1. NaTiW3Si8N16 [P-6m2]: r2SCAN+rVV10 E_f -1.20 eV/atom
2. Rb6Al3H4F11 [P4/mmm]: r2SCAN meta-GGA E_f -2.65 eV/atom
3. fergusonite LaNbO4 [C2/c]: r2SCAN meta-GGA E_f -3.42 eV/atom
4. P3O6N [P-62c]: r2SCAN meta-GGA E_f -1.76 eV/atom
5. RaCO3 [Pbcm]: r2SCAN+rVV10 E_f -2.40 eV/atom
6. MnSn3O8 [Cmmm]: r2SCAN+rVV10 E_f -1.95 eV/atom
7. Ga2Al5Te10 [R3]: r2SCAN+rVV10 E_f -0.48 eV/atom
8. GaAl3O6 [R3]: HSE06 hybrid DFT E_f -2.84 eV/atom
9. Tl3AsTe3 [P2_13]: r2SCAN+rVV10 E_f -0.23 eV/atom
10. TiMnCo2Sb2 [I-42d]: r2SCAN meta-GGA E_f -0.38 eV/atom
11. Mg10Cd4SnTe16 [Pma2]: r2SCAN+rVV10 E_f -0.80 eV/atom
12. gamma-Ni2SiO4: HSE06 hybrid DFT E_f -2.10 eV/atom; vs experimental value: formation enthalpy -1390 kJ/mol (powder, 298.15 K)